First-principles data

LiZn₂InSe₄ (space group P4̄2m) / G0W0 with the Wannier-Mott model (from r2SCAN) / lowest G₀W₀-BSE excitation energy at Q = 0: 2.55 eV
strontium dibromide (space group Pbcn) / DFT-HSE06 / calculated direct gap E_g^dir: 5.77 eV
LaBiIrO₆ (space group P1̄) / DFT-r2SCAN / calculated direct gap E_g^dir: 0.71 eV
CoPdF₆ (space group R3̄) / r2SCAN+U / atomic volume: 12.1 Å³ per atom
LaRhSn (space group C2/m) / DFT-r2SCAN / calculated band gap: 0.00 eV [experimental value: LaRhSn (P-62m): band gap 0 eV (a metal, no gap)]
LiErS₂ (space group R3̄m) / DFT-r2SCAN (remark: 4f moments left out) / magnetization M: 0.00 Bohr magnetons per atom
ZrSeS₂ (space group P2₁/m) / DD-r2SCANH with spin-orbit coupling / energy by which the lowest direct gap exceeds the band gap with the DD-r2SCANH functional: 0.06 eV
Sr₂CuF₆ (space group Cmce) / DFT-HSE06 / calculated band gap: 5.56 eV
Mn₆FeIrGe (space group Pmn2₁) / DFT-r2SCAN / atomic volume: 13.7 Å³ per atom
BaSrHf2O6 (space group Cmcm) / DFT-r2SCAN / magnetization M: 0.00 Bohr magnetons per atom
ZrIrSi (space group Pnma), compare: elements / DFT (LDA) / calculated LDA band gap: 0.00 eV [experimental value: band gap 0 eV (C37 (Co2Si type), a metal, no gap)]
Hg₃SeS₂ (space group C2) / DFT-HSE06 / calculated direct gap E_g^dir: 1.93 eV
Ag₂YTe₂I (space group R3m) / DFT-r2SCAN / crystal density: 5.76 g/cm³ / decomposition energy ΔE_d (compound minus competing phases): 67 meV atom⁻¹ / cohesive energy: 3.43 eV/atom
ferrous aluminate (space group I4₁/amd), element: Fe / r2SCAN+U (U by linear response) / electronic band gap from r²SCAN with its own on-site U and no intersite V: 4.48 eV
CaFe₄Al₈ (space group I4/mmm) / DFT-r2SCAN / crystal density: 4.13 g/cm³ / decomposition energy ΔE_d (compound minus competing phases): -25 meV atom⁻¹ / cohesive energy: 4.11 eV/atom / DOS at the Fermi level: 0.45 per eV per atom
Rb₃CuZrS₄ (space group P2/c) / DFT-r2SCAN / magnetization M: 0.00 Bohr magnetons per atom